Simulation summary

With LDA, we obtain for tetragonal perovskite PbTiO3 (at 8 GPa) a theoretical minimum direct band gap of 1.577 eV.

With HSEsol, we obtain for monoclinic Tl2BiSbSe4 (C2/m, No. 12) (-2% biaxial strain in the (010) plane) (remark: doubtful: the step to a band edge, which was taken from another method's bands, may not hold here) a theoretical minimum direct band gap of 0.272 eV.

Calculations on monoclinic SnGeSi8C10 (Pm, No. 6) with GLLB-SC yield a theoretical minimum direct band gap of 2.118 eV.

Calculations on orthorhombic YScInN3 (Imm2, No. 44) with GW (G0W0 from PBE) yield a theoretical minimum direct band gap of 2.400 eV.

Experimentally, unstrained PbSeO3 (P21/m) has a band gap of 3.17 eV. With HSE06@PBE, we obtain for molybdomenite (PbSeO3) (-1.6% biaxial strain in the (001) plane) a theoretical minimum direct band gap of 3.945 eV.

Calculations on a 2D form of Sb4S3Se3 (-1% biaxial strain in its plane) with HSE06 yield a theoretical minimum direct band gap of 1.819 eV.

Calculations on monoclinic GeSb2SeTe3 (Cm, No. 8) (-2% biaxial strain in the (010) plane) with HSE06@PBE (remark: doubtful: the gap is so narrow that the bands may be crossed or inverted) yield a theoretical minimum direct band gap of 0.153 eV.

Calculations on trigonal CsInMo2O8 (P-3m1, No. 164) with PBE yield a theoretical minimum direct band gap of 3.940 eV.

Calculations on monoclinic W4S5Se3 (Cm, No. 8) (Cm order with 25% unlike pairs) with r2SCAN+D3(BJ) yield a theoretical minimum direct band gap of 1.597 eV.

Experimentally, SiC (cubic, F-43m) has a smallest direct gap of 6.0 eV (300 K). Calculations on SiC (P-6m2) with PBEsol yield a theoretical minimum direct band gap of 2.690 eV.

Calculations on AsSbSTe2 (Pm) with r2SCAN yield a theoretical minimum direct band gap of 0.275 eV.

Experiment gives Al0.75Ga0.25N (alloy, wurtzite, P63mc) a band gap of 5.25 eV (film, 300 K, deep-UV photoluminescence). Calculations on monoclinic GaAl3N4 (Pm, No. 6) with HSE06+D3(BJ)-ATM yield a theoretical minimum direct band gap of 4.932 eV.